SrBi2Nb2O9 (Cmc21): theory against experiment

Static dielectric constant: calculated: HSEsol 93.3; r2SCAN 95.6 | measured: 190 (ceramic, 298 K, small-signal, approximate); 125 (ceramic); 160 (orthorhombic Aurivillius (m = 2), ceramic, 300 K, dielectric spectroscopy)
Volume: calculated: AM05 13.9 Å³/atom; LAK 14.44 Å³/atom; rVV10 14.2 Å³/atom; PBEsol 13.67 Å³/atom; PBE 14.42 Å³/atom; r²SCAN+rVV10 13.59 Å³/atom; revPBE 14.99 Å³/atom; RPBE 15.23 Å³/atom; r2SCAN 13.9 Å³/atom; BEEF-vdW 14.61 Å³/atom; PBE0 13.95 Å³/atom; HSE06 13.97 Å³/atom; LDA 13.19 Å³/atom; HSEsol 13.46 Å³/atom | measured: 13.53 Å³/atom (diffraction)
Band gap: calculated: vdW-DF3-opt2 2.40 eV; r2SCAN 2.80 eV; B3LYP, on the r²SCAN structure 4.02 eV; PBE0, on the r²SCAN structure 4.38 eV; HSE06+D3 3.64 eV; r²SCAN, corrected for spin-orbit coupling 2.84 eV; DD-r²SCANH with spin-orbit coupling, on the r²SCAN structure 4.19 eV; DD-RSH-CAM with spin-orbit coupling, on the r²SCAN structure 4.35 eV; PBE0 4.52 eV; HSE06 3.64 eV; vdW-DF-cx 2.38 eV; HSE06, on the r²SCAN structure 3.63 eV; LDA 2.31 eV; PBE 2.59 eV | measured: 3.43 eV (powder, UV-visible absorption edge)
Density: calculated: HSE06 7.09 g/cm³; r2SCAN 7.13 g/cm³; HSEsol 7.36 g/cm³; r²SCAN+rVV10 7.29 g/cm³ | measured: 7.275 g/cm³ (from XRD lattice parameters); 7.293 g/cm³ (orthorhombic Aurivillius, ceramic, X-ray density, XRD Rietveld refinement)